First-principles data

Crystal; Space group; Case; Functional; Remark; Result; experimental value
SbS2; C2/m; -; optB86b-vdW; -; "density 4.37 g/cm³; energy above competing phases 3 meV/atom"; -
Mg2Si5N8; Cc; -; r2SCAN, averaged at 300 K, over all directions; -; mean hole mass 2.67 mₑ; -
TmPdSn intermetallic; P-62m; -; r2SCAN; 4f moments left out; net moment 0.00 μB per atom; -
Ta2NbOs intermetallic; Fm-3m; (110) surface plane; RPBE; on (110), O next to Nb and Ta, H to Os and Ta; "barrier to splitting adsorbed H2O in RPBE 0.41 eV; transition-state energy for splitting H2O in RPBE -0.10 eV; energy of H2O's fragments side by side in RPBE -2.00 eV"; -
Nb2B; I4/mcm; (100) surface; r2SCAN; -; work function 4.14 eV; -
Pr3InC; Pm-3m; -; r2SCAN; -; "density 6.55 g/cm³; states at Fermi level 0.337 per eV per atom"; -
yttrium zirconium nitride (YZr2N3); P-3m1; (01-12) surface plane; RPBE; on (01−12), O next to Y, H to N; energy of H2O's fragments side by side in RPBE -0.87 eV; -
HgTl2O; R3m; -; r2SCAN; -; "distance from the electrons' edge to the other spin's 0.00 eV; electrons' distance to the next band at their edge 0.78 eV; holes' least distance to the next band, among the states near their edge 1.13 eV; hole mass in the lightest direction 0.17 mₑ; hole mass in the heaviest direction 1.01 mₑ; distance from the holes' edge to the other spin's 0.00 eV"; -
indium gallium nitride (In7Ga25N32); P-43m; non-spin-polarized; r2SCANh; -; energy of formation -0.50 eV per atom; -
Pr5Eu intermetallic; Cmmm; -; r2SCAN; -; volume 37.5 Å³ per atom; -
Dy2Rh3Si; R-3m; -; r2SCAN; -; "shear modulus 60 GPa; Young's modulus 160 GPa"; -
GeSbTe3; R-3; -; r2SCAN+rVV10; -; bulk modulus 25 GPa; -
praseodymium magnesium silicide (Pr2MgSi2); P4/mbm; -; r2SCAN; -; resistivity at 300 K 51.4 μΩ cm; -
SnAg2TeSe2; Cmc21; (110) surface plane; r2SCAN+rVV10; -; surface energy 0.38 J/m²; -
BaCu2Te2; Pnma; -; r2SCAN; -; "calculated least direct gap 0.81 eV; calculated band gap with spin-orbit coupling 0.70 eV"; -
marcasite-type ruthenium diantimonide; Pnnm; -; r2SCAN+rVV10; -; volume 21.3 Å³ per atom; volume = 21.05 Å³/atom (diffraction)
TlGe3SbTe5; Cm; -; HSE06; -; calculated band gap 0.30 eV; -
beryllium zinc tin antimonide (Be7ZnSn8Sb16); I-4; -; HSEsol; -; net moment 0.00 μB per atom; -
alpha-tungsten trioxide; P4/nmm; -; r2SCAN+U+rVV10; -; volume 13.8 Å³ per atom; volume = 13.83 Å³/atom (diffraction)
Cu2HgGeTe3S; Cm; -; r2SCAN; -; "density 6.44 g/cm³; energy above competing phases 38 meV/atom; cohesive energy 2.92 eV/atom"; -
cubic Laves phase Al2Tm; -; -; r2SCAN; -; mean energy of a set of vacancies 1.83 eV; -
MnBa2Si2O7; P-421m; -; HSE06; -; net moment 0.00 μB per atom; -
CaAuCd; Pnma; (210) surface; r2SCAN; -; work function 3.41 eV; -
Ag3Sb4Te8; P2/m; (011) surface plane; r2SCAN+rVV10; -; surface energy 0.12 J/m²; -
zinc iron vanadium oxide (Zn2FeV3O11); P-1; -; HSE06; -; calculated band gap 3.66 eV; -
Sc3Mg4Al intermetallic; P4mm; -; r2SCAN; -; energy of formation -0.14 eV per atom; -
hafnium molybdenum oxide (Hf2MoO6); P-1; -; r2SCAN+rVV10; -; "shear modulus 116 GPa; Young's modulus 300 GPa"; -
Sr4Ni intermetallic; Cmcm; -; r2SCAN+rVV10; -; bulk modulus 16 GPa; -
magnesium platinum germanide (Mg2Pt5Ge); Pbam; (010) surface plane; r2SCAN; -; surface energy 1.71 J/m²; -
manganese nickel platinum antimonide (Mn2NiPtSb2); I-42d; -; r2SCAN; -; volume 18.5 Å³ per atom; -
potassium hexaboride (KB6); Pm-3m; (111) surface plane; r2SCAN; -; work function 4.52 eV; -
BiAsS3; Pna21; (101) surface plane; r2SCAN; perhaps lowered by a distortion; surface energy 0.30 J/m²; -